Crystal & Space group & Case & Theory & Result \\
\hline
Li2AgAs & Cmcm & neutral Ag vacancy, Ag-rich & r2SCAN+rVV10 & ΔEf 0.67 eV \\
SrZnAlF7 & C2/c & ion: Mn2+ & a hybrid's calculation of manganese's light (HSE06 ΔSCF on r2SCAN+U's structure, scaled to measurement) & Eem(Mn²⁺) 2.4 eV \\
Ta3VNi2(110) & Fmm2, orthorhombic & - & r²SCAN & work function φ 4.31 eV \\
Sc2Se2S & Fddd, orthorhombic & - & r²SCAN & volume per atom 23.2 A^3/atom \\